DFT-PBE predicts that KHg2 (Imma) (+2.4% uniaxial strain along [100], other dimensions held) has an electronic density of states near the Fermi level (within about 0.2 eV) of 0.520 states/eV per atom, an energy difference ΔE with respect to the unstrained lattice of 1.217 meV atom⁻¹ and a uniaxial normal stress (compression negative) of 0.475 GPa.
DFT-PBE gives Ge3SnTi2O9 (P4/mmm) a hole effective mass (harmonic mean over directions) of 1.365 m_e.
GW (G0W0 from LDA) gives SnO2 (P42/nmc) a theoretical VBM–CBM gap of 2.00 eV. When SnO2 (tetragonal) is measured, the band gap is 3.6 eV (bulk value).
DFT (r2SCAN) gives TaWO4 (P-421m) (under uniaxial strain of -1.5% in the [100] direction) a volume of 11.5 Å^3/atom.
PET-OMAD-S (machine-learned potential) gives Sn2Ge3Si3 (Pm) (-1.2% biaxial strain in the (001) plane) a volume of 24.0 Å^3/atom.
DFT-PBEsol gives PdSe (P42/m) a lattice constant a of 6.715 Å, a c of 6.916 Å, a volumetric mass density of 7.898 g/cm³, a mean nearest-neighbour distance of 2.433 Å, a shortest Se–X distance (X in the first shell) of 2.429 Å and a distance from selenium to the furthest atom in its first coordination sphere of 2.454 Å. In the lab, it shows a = 6.73, c = 6.91 Å (B34) and a density of 7.8 g/cm³.
DFT (r2SCAN) predicts that Zr (Fm-3m) has an electronic density of states near the Fermi level (within about 0.2 eV) of 1.409 states/eV per atom, a ⟨vF⟩ of 4.993 10⁵ m/s and an energy relative to bcc of -61.85 meV atom⁻¹.
DFT-PBEsol gives gamma-TiAl (P4/mmm) a volume of 15.8 Å^3/atom.
DFT (r2SCAN) gives fluorite TiO2 an elastic stiffness c44 of 36.35 GPa and a Voigt-Reuss-Hill Poisson ratio ν_VRH of 0.344. In the lab, TiO2 (tetragonal) shows a Poisson's ratio of 0.268 (polycrystal, 293 K).
AM05 predicts that La2PtSnO6 (R-3) (remark: doubtful: it includes the strain energy of another functional's geometry) has a formation enthalpy of -2.02 eV/atom.
optB88-vdW predicts that MnSb2Se4 (C2/m) (FM state) (remark: doubtful: it includes the strain energy of another functional's geometry) has a formation enthalpy of -0.31 eV/atom.
vdW-DF-C09 predicts that PdNiTe4 (P2/m) (-1.5% biaxial strain in the (001) plane) has a volume of 23.1 Å^3/atom.
PET-OMat-S (machine-learned potential) predicts that SrCaTi2O6 (I-42m) (ε_biax = -4.5% in the (001) plane) has an energy difference ΔE with respect to the unstrained lattice of 47.53 meV atom⁻¹ and an average in-plane stress (tensile positive) of -15.08 GPa.
HSE06@PBE predicts that Ge3Si3N8 (Pm) has a theoretical VBM–CBM gap of 4.42 eV.
DFT-PBEsol predicts that rock-salt AgCl (Fm-3m) (remark: without LO-TO splitting) has a highest optical phonon frequency at Γ of 117 1/cm. Experiment gives it a highest zone-centre phonon of 119 cm⁻¹ (25 K, far-infrared reflection).
PET-OMat-S (machine-learned potential) predicts that Pt2GeNi (Pmn21) has a formation enthalpy of -0.20 eV/atom.
DFT-PBEsol predicts that Al3BN4 (P-43m) (ε_biax = +3.6% in the (001) plane) has a volume of 9.5 Å^3/atom.
DFT-PBEsol predicts that TaNbP2 (Pmm2) (under uniaxial strain of -0.8% in the [010] direction) has an electronic density of states near the Fermi level (within about 0.2 eV) of 0.209 states/eV per atom.
DFT-PBEsol gives PtAg2H2 (Immm) a lattice constant a of 2.889 Å, a b-axis lattice constant of 3.804 Å, a c of 10.35 Å, a volumetric mass density of 12.05 g/cm³, a mean nearest-neighbour distance of 1.779 Å and a shortest Pt–X distance (X in the first shell) of 1.681 Å.
DFT-PBE predicts that C54 TiSi2 (Fddd) (biaxially strained by +1.5% in the (001) plane, cell otherwise fixed) has a mean nearest-neighbour distance of 2.556 Å, a shortest Si–X distance (X in the first shell) of 2.548 Å and a distance from silicon to the furthest atom in its first coordination sphere of 2.844 Å.
DFT (LDA) predicts that KLiNb2O6 (R3m) (remark: doubtful: it includes the strain energy of another functional's geometry) has a formation enthalpy of -2.50 eV/atom.
DFT (r2SCAN) gives Ag4VMn3O8 (P2/m) a maximum site-projected spin moment of 3.850 Bohr magnetons.
DFT-PBE predicts that CdSnZn2O4 (C2/m) has a formation enthalpy of -1.05 eV/atom.
PET-OMAD-S (machine-learned potential) gives RuPt (P4/mmm) (ε_biax = +1.6% in the (001) plane) an energy difference ΔE with respect to the unstrained lattice of 10.25 meV atom⁻¹ and an average in-plane stress (tensile positive) of 7.029 GPa.
DFT-PBE gives TiCoGe2 (P4/mmm) a theoretical VBM–CBM gap of 0.00 eV.
DFT (LDA) gives In4GaAlN6 (P3m1) (+2% strain along [11-20], no Poisson relaxation) (remark: doubtful: the gap is so narrow that the bands may be inverted) an electron effective mass of 0.06 m_e.
DFT (r2SCAN) predicts that PtNi3 (C2/m) (spins ferromagnetic) has an electronic density of states near the Fermi level (within about 0.4 eV) of 0.907 states/eV per atom, a spin polarization near EF of -63.22 % and a maximum site-projected spin moment of 0.948 Bohr magnetons.
DFT-PBEsol predicts that cubic perovskite NaMgF3 has a bulk modulus K of 75 GPa. As measured, NaMgF3 (orthorhombic perovskite, Pnma) has a bulk modulus of 81 GPa (powder, XRD equation of state).
PET-OMat-S (machine-learned potential) predicts that CrFeB4 (P-6m2) (under uniaxial strain of -2% in the [1-100] direction) has an energy difference ΔE with respect to the unstrained lattice of 3.498 meV atom⁻¹ and a uniaxial normal stress (compression negative) of -7.227 GPa.
RPBE+D3 predicts that CuAu-ordered GaAlAs2 (P-4m2) (under uniaxial strain of +2% in the [001] direction) has a volume of 23.6 Å^3/atom.
DFT-PBE predicts that Pt2Cu3Al5 (P4/mmm) (remark: without LO-TO splitting) has a highest optical phonon frequency at Γ of 352 1/cm.
GFN1-xTB (tight binding) gives Ga2InP3 (P3m1) (biaxially strained by -2.25% in the (0001) plane, cell otherwise fixed) an energy difference ΔE with respect to the unstrained lattice of 13.13 meV atom⁻¹ and an average in-plane stress (tensile positive) of -4.223 GPa.